DFT results

We ran r²SCAN on Sc$_2$N [R$\bar{3}$m, rhombohedral] and found that its cell volume per atom is 16 Å³/atom. When hcp Sc (spin-paired calculation) is calculated with r2SCAN+rVV10, the cell volume per atom is 25 Å³/atom. Experiment gives Sc (P63/mmc) a volume of 25.00 Å³/atom (diffraction). When YSi$_3$ [I4/mmm, tetragonal] is calculated with PBEsol, the cell volume per atom is 17 Å³/atom. We ran r2SCAN+rVV10 on YZr$_4$N$_4$ [I4/m, tetragonal] and found that its cell volume per atom is 14 Å³/atom. We ran r²SCAN on half-Heusler TiRhSb and found that its cell volume per atom is 19 Å³/atom. When Nb$_5$C$_4$N [I4/m, tetragonal] is calculated with r²SCAN, the cell volume per atom is 11 Å³/atom. When La3ScO6 [R-3] is calculated with r2SCAN+rVV10, the cell volume per atom is 16 Å³/atom. When TiSeS [P2$_1$/m, monoclinic] is calculated with r2SCAN+D4, the cell volume per atom is 21 Å³/atom. We ran HSEsol on Ca$_{16}$AuSi$_7$O$_{32}$ [Cm, monoclinic] and found that its cell volume per atom is 14 Å³/atom. We ran r²SCAN on tetragonal HfH$_2$ and found that its cell volume per atom is 9 Å³/atom. When it is measured, the volume is 8.79 Å³/atom (diffraction). We ran r²SCAN on AgZnGaS3 [Cm] and found that its cell volume per atom is 21 Å³/atom. We ran r2SCAN+rVV10 on AlZr$_3$N$_2$ [P6$_3$/mmc, hexagonal] and found that its cell volume per atom is 15 Å³/atom.